Computed values

With LDA, we obtain for L21 Ni$_{2}$HfAl a spin moment of nickel of 0.00 μ_B. As measured, NiPS3 (C2/m) has an ordered moment of 1.05 μB (monoclinic layered honeycomb, for Ni, quoted from earlier experiment). With revPBE+D3, we obtain for NiPS$_{3}$ (No. 12) (remark: D3 may have made this false) a spin moment of nickel of 1.12 μ_B. Calculations on Ni2ZrAl (Fm-3m) with GGA-PBE yield a spin moment of nickel of 0.00 μ_B. Calculations on Li3NiCoMnO6 (C2) with AM05 yield a spin moment of nickel of 1.44 μ_B and a spin moment of manganese of 2.38 μ_B. With HSE, we obtain for Ni2P (P-62m) a spin moment of nickel of 0.00 μ_B. Experimentally, Ni2Mo3O8 (P63mc) has an ordered moment of 1.1 μB (hexagonal, polar honeycomb M2Mo3O8 type, single crystal, for Ni, 2 K, single-crystal neutron diffraction). Calculations on Ni$_{2}$Mo$_{3}$O$_{8}$ (No. 186) with GGA-PBEsol yield a spin moment of nickel of 1.36 μ_B. Experimentally, NaNiO2 (C2/m) has an ordered moment of 1 μB (monoclinic Jahn-Teller distorted layered structure, powder, for Ni, neutron diffraction). With BEEF-vdW, we obtain for O'3-NaNiO2 (C2/m) a spin moment of nickel of 0.72 μ_B. Experiment gives NiWO4 (P2/c) an ordered moment of 2.25 μB (single crystal, for Ni, single-crystal neutron diffraction). With optB88-vdW, we obtain for NiWO$_{4}$ (No. 13) a spin moment of nickel of 1.48 μ_B. Experiment gives BaNiF4 (Cmc21) an ordered moment of 1.96 μB (orthorhombic, for Ni, 4.2 K). Calculations on BaNiF4 (Cmc21) with revPBE yield a spin moment of nickel of 1.61 μ_B. With r²SCAN, we obtain for CuAl2-type Zr$_{2}$Ni a spin moment of nickel of 0.00 μ_B. In the lab, Ni3V2O8 (Cmce) shows an ordered moment of 2.4 μB (single crystal, for Ni, 0.1 K, single-crystal neutron diffraction). With r2SCAN+U, we obtain for Ni$_{3}$V$_{2}$O$_{8}$ (No. 64) a spin moment of nickel of 1.68 μ_B. In experiments on NiS (P63/mmc), the ordered moment is 1.7 μB (NiAs type, for Ni, low-temperature phase, approximate). Calculations on alpha-NiS (P63/mmc) with revPBE yield a spin moment of nickel of 0.55 μ_B. Calculations on CaCu5-type LaNi$_{5}$ with RPBE yield a spin moment of nickel of 0.40 μ_B. In experiments on LiNiPO4 (Pnma), the ordered moment is 2.2 μB (olivine, for Ni). Calculations on olivine-type LiNiPO$_{4}$ with BEEF-vdW yield a spin moment of nickel of 1.59 μ_B. With r2SCAN+D3, we obtain for La4Ni3O10 (Cmce) a spin moment of nickel of 1.29 μ_B. With revPBE+D3, we obtain for Yb$_{2}$Ni$_{12}$P$_{7}$ (No. 174) a spin moment of nickel of 0.00 μ_B.